Computed values

Al3Sr3Si2SbO14 [P321], -1.5% isotropic strain within the (0001) plane by RS-DDH → calculated bandgap 7.51 eV
ZnLiNaSe2 [P3m1] by TPSSh → calculated bandgap 2.02 eV
GaAl2Ir3Sr3Ba3 [Cm], uniaxial strain ε = +1.6% along [010] by r²SCAN+D3(BJ)-ATM+SOC → calculated bandgap 0.00 eV
Pb3SeTe2 [Cmmm], at 6 GPa by hybrid DFT (HSE06) → calculated bandgap 0.00 eV
C13H12N2O2 [P-1], +0.8% biaxial strain in the (001) plane by RS-DDH → calculated bandgap 5.35 eV
AlMn2 [I4/mmm], -0.5% isotropic strain within the (110) plane by hybrid DFT (HSE06) → calculated bandgap 0.00 eV
CdMg3CsP3 [Pmm2] by hybrid DFT (HSE06) → calculated bandgap 1.90 eV
Bi2Au3KRb2 [R-3m], strained +4.5% in shear between [0001] and [11-20] by hybrid DFT (HSE06) → calculated bandgap 1.43 eV
YCd2SrTe4 [P2/m] by DFT (LDA) → calculated bandgap 0.00 eV
A15 SnV3, uniaxial strain ε = -3.6% along [111] by hybrid DFT (HSE06) → calculated bandgap 0.00 eV; vs expt.: unstrained SnV3 (A15, Pm-3n): band gap = 0 eV (a metal, no gap)
cubic strontium titanium trioxide, strained +4.5% in shear between [001] and [110] by hybrid DFT (HSE06) → calculated bandgap 3.19 eV; vs expt.: unstrained SrTiO3 (Pm-3m): band gap = 3.2 eV (powder, photoelectrochemical photocurrent spectrum)
HgCd4Te2Se3 [Cm], -1.5% isotropic strain within the (100) plane by mBEEF → calculated bandgap 0.17 eV
YCsS2 [R-3m] by r²SCAN0 → calculated bandgap 4.06 eV
chalcopyrite silver gallium disulfide, +0.8% isotropic strain within the (100) plane by hybrid DFT (HSE06) → calculated bandgap 2.25 eV; vs expt.: unstrained AgGaS2 (I-42d): band gap = 2.67 eV
Bi2CoLa4 [Cmmm] by HSE12 → calculated bandgap 0.00 eV
Mg2Mn2S3Se [Cm], +2% uniaxial strain along [001] by M06-2X → calculated bandgap 5.27 eV